[PBE+D3] γ-Si₃N₄ [Fd3̄m]: longitudinal sound velocity = 12.7 km/s, transverse sound velocity = 7.99 km/s, TD = 1282 K; vs experimental value: longitudinal speed of sound = 12.55 km/s (cubic spinel (gamma), ceramic, Brillouin scattering), transverse speed of sound = 7.84 km/s (cubic spinel (gamma), ceramic, Brillouin scattering); Si3N4 (phase not stated): Debye temperature = 1150 K
[BLYP] YAG (Y3Al5O12) [Ia-3d]: longitudinal sound velocity = 8.27 km/s, transverse sound velocity = 4.84 km/s, TD = 710 K; vs experimental value: longitudinal speed of sound = 8.6 km/s (Voigt-Reuss-Hill average of measured elastic constants), transverse speed of sound = 5.03 km/s (garnet, single crystal), Debye temperature = 754 K (cubic, single crystal)
[vdW-DF3-opt2] rhombohedral Sb₂Te₃: longitudinal sound velocity = 3.23 km/s, transverse sound velocity = 1.89 km/s, TD = 187 K; vs experimental value: longitudinal speed of sound = 2900 m/s (bulk reference value), transverse speed of sound = 1.75 km/s (polycrystal, 300 K, resonant ultrasound), Debye temperature = 160 K (approximate value)
[vdW-DF-cx] cubic Y₂O₃ [Ia3̄]: longitudinal sound velocity = 6.83 km/s, transverse sound velocity = 3.63 km/s, TD = 491 K; vs experimental value: longitudinal speed of sound = 6.931 km/s (polycrystal, 99.7% dense, ultrasonic), transverse speed of sound = 3.609 km/s (cubic, polycrystal, 298 K, resonance), Debye temperature = 487.1 K (cubic, polycrystal, 298 K, from elastic constants, resonance)
[DFT (LDA)] tetragonal TlSe [I4/mcm]: longitudinal sound velocity = 2.47 km/s, transverse sound velocity = 1.32 km/s, TD = 147 K; vs experimental value: Debye temperature = 180 K (tetragonal)
[rev-vdW-DF2] CrB-type NbB: longitudinal sound velocity = 8.44 km/s, transverse sound velocity = 5.17 km/s, TD = 754 K; vs experimental value: Debye temperature = 566 K (0 K)
[r2SCAN+D3] hexagonal WC [P6̄m2]: longitudinal sound velocity = 7.20 km/s, transverse sound velocity = 4.39 km/s, TD = 660 K; vs experimental value: longitudinal speed of sound = 6900 m/s, or 6.9 km/s, transverse speed of sound = 4.4 km/s (ceramic, 98.5% dense, sound velocity measurement), Debye temperature = 617 K (from elastic constants, per gram-atom basis, average or preferred value)
[DFT (LDA)] hcp Zn [P6₃/mmc]: longitudinal sound velocity = 4.46 km/s, transverse sound velocity = 2.41 km/s, TD = 331 K; vs experimental value: longitudinal speed of sound = 4.21 km/s (polycrystal, 295 K), transverse speed of sound = 2420 m/s (polycrystal), Debye temperature = 240 K (calorimetric, average over temperature range)
[DFT (PBEsol)] chalcopyrite ZnGeAs₂ [I4̄2d]: longitudinal sound velocity = 4.77 km/s, transverse sound velocity = 2.74 km/s, TD = 319 K; vs experimental value: transverse speed of sound = 2.73 km/s, Debye temperature = 263 K (from elastic constants)
[LAK] normal spinel Al₂MgO₄: longitudinal sound velocity = 9.94 km/s, transverse sound velocity = 5.60 km/s, TD = 863 K; vs experimental value: longitudinal speed of sound = 9730 m/s (spinel, polycrystal), transverse speed of sound = 5.65 km/s (spinel), Debye temperature = 862 K (spinel, single crystal, 298 K, from elastic constants, natural, ordered)
[LAK] zinc-blende AlP: longitudinal sound velocity = 8.46 km/s, transverse sound velocity = 4.94 km/s, TD = 589 K; vs experimental value: Debye temperature = 687 K (300 K)
[AM05] orthorhombic CeTe₃ [Cmcm]: longitudinal sound velocity = 2.30 km/s, transverse sound velocity = 1.35 km/s, TD = 104 K
[RPBE] hexagonal Co₃LuB₂ [P6/mmm]: longitudinal sound velocity = 6.23 km/s, transverse sound velocity = 3.62 km/s, TD = 539 K; vs experimental value: Debye temperature = 476 K (calorimetric, specific heat)
[vdW-DF2] orthorhombic LaTe₃ [Cmcm]: longitudinal sound velocity = 2.89 km/s, transverse sound velocity = 1.52 km/s, TD = 141 K; vs experimental value: Debye temperature = 180.4 K (single crystal, calorimetric, relaxation calorimetry)
[RPBE] Mn5Si3-type Zr₅Si₃ [P6₃/mcm]: longitudinal sound velocity = 6.36 km/s, transverse sound velocity = 3.76 km/s, TD = 459 K; vs experimental value: Debye temperature = 434 K (calorimetric, low-temperature specific heat)
[optB86b-vdW] chalcopyrite CdSnAs2 [I-42d]: longitudinal sound velocity = 3.83 km/s, transverse sound velocity = 2.02 km/s, TD = 218 K; vs experimental value: transverse speed of sound = 2.06 km/s, Debye temperature = 234.4 K (T to 0 K)
[MS2] spinel LiTi2O4 [Fd-3m]: longitudinal sound velocity = 7.83 km/s, transverse sound velocity = 4.27 km/s, TD = 646 K; vs experimental value: Debye temperature = 657 K (normal spinel, ceramic, calorimetric, specific heat)
[DFT (PBE)] cubic Pd₃Li₂B [P4₃32]: longitudinal sound velocity = 4.70 km/s, transverse sound velocity = 2.07 km/s, TD = 290 K; vs experimental value: Debye temperature = 228 K (from the heat capacity)
[r2SCAN+rVV10] half-Heusler SnNiTi: longitudinal sound velocity = 5.79 km/s, transverse sound velocity = 3.27 km/s, TD = 421 K; vs experimental value: Debye temperature = 417 K (calorimetric, low-temperature specific heat)
[BLYP] pyrite-type NiSe₂: longitudinal sound velocity = 3.95 km/s, transverse sound velocity = 2.14 km/s, TD = 264 K; vs experimental value: Debye temperature = 297 K (calorimetric, near 0 K, from T^3 law)
[PBE+D3] hcp Tl: longitudinal sound velocity = 1.94 km/s, transverse sound velocity = 0.816 km/s, TD = 87.3 K; vs experimental value: longitudinal speed of sound = 1630 m/s, or 1.63 km/s (hcp), transverse speed of sound = 480 m/s, Debye temperature = 94 K (hcp, calorimetric)
[PBE+D3] rock-salt NaF [Fm-3m]: longitudinal sound velocity = 5.78 km/s, transverse sound velocity = 3.41 km/s, TD = 484 K; vs experimental value: longitudinal speed of sound = 5.67 km/s (298 K), transverse speed of sound = 3.323 km/s (NaCl structure, polycrystal, derived from elastic constants and density, VRH average), Debye temperature = 492 K (NaCl structure, from elastic constants, near 0 K)
[RPBE] RbC8 [Fddd]: longitudinal sound velocity = 8.38 km/s, transverse sound velocity = 5.14 km/s, TD = 261 K; vs experimental value: Debye temperature = 361.9 K (calorimetric, low-temperature calorimetry)
[DFT (PBE)] L12 Rh₃Hf: longitudinal sound velocity = 5.32 km/s, transverse sound velocity = 2.96 km/s, TD = 391 K; vs experimental value: Debye temperature = 400 K (Cu3Au type, calorimetric, annealed 3 h at 1700 °C, low-temperature specific heat)
[DFT (r2SCAN)] Mo3Sb7 [Im-3m]: longitudinal sound velocity = 4.74 km/s, transverse sound velocity = 2.58 km/s, TD = 304 K; vs experimental value: Debye temperature = 283 K (polycrystal, calorimetric, relaxation calorimetry)
[vdW-DF2] cubic CdO [Fm3̄m]: longitudinal sound velocity = 4.78 km/s, transverse sound velocity = 2.39 km/s, TD = 328 K; vs experimental value: Debye temperature = 255 K (NaCl structure, diffraction, divalent-ion scattering factors, X-ray Debye-Waller factors)
[vdW-DF2] NaBrO3 [P213]: longitudinal sound velocity = 4.20 km/s, transverse sound velocity = 2.41 km/s, TD = 318 K; vs experimental value: longitudinal speed of sound = 3.945 km/s (cubic, single crystal, 300 K, Hill average of single-crystal constants, adiabatic, ultrasonic pulse), transverse speed of sound = 2.236 km/s (cubic, single crystal, 300 K, Hill average of single-crystal constants, adiabatic, ultrasonic pulse), Debye temperature = 247 K
[r2SCAN+D3] hcp Ru: longitudinal sound velocity = 7.13 km/s, transverse sound velocity = 4.15 km/s, TD = 577 K; vs experimental value: longitudinal speed of sound = 6530 m/s, or 6.53 km/s, transverse speed of sound = 3.74 km/s (hcp), Debye temperature = 580 K (A3)
[DFT (PBEsol)] tetragonal AuSrSi₃ [I4mm]: longitudinal sound velocity = 4.85 km/s, transverse sound velocity = 2.63 km/s, TD = 326 K; vs experimental value: Debye temperature = 410 K (BaNiSn3 type, polycrystal, calorimetric, specific heat)
[r2SCAN+D4] marcasite CrSb₂: longitudinal sound velocity = 4.35 km/s, transverse sound velocity = 2.60 km/s, TD = 299 K; vs experimental value: Debye temperature = 290 K (marcasite/loellingite type, 90 K, calorimetric, maximum of the temperature-dependent Debye temperature)
[DFT (PBE)] rock-salt KBr [Fm-3m]: longitudinal sound velocity = 3.00 km/s, transverse sound velocity = 1.69 km/s, TD = 164 K; vs experimental value: longitudinal speed of sound = 3.075 km/s (isotropic speed), transverse speed of sound = 1.695 km/s (isotropic speed), Debye temperature = 177 K (calorimetric, low-temperature limit)
[DFT (r2SCAN)] AlCr₂C MAX phase [P6₃/mmc]: longitudinal sound velocity = 8.10 km/s, transverse sound velocity = 5.04 km/s, TD = 738 K; vs experimental value: longitudinal speed of sound = 8000 m/s (approximate, from two later studies), transverse speed of sound = 4770 m/s (211 MAX phase), Debye temperature = 644 K (211 MAX phase, from elastic constants)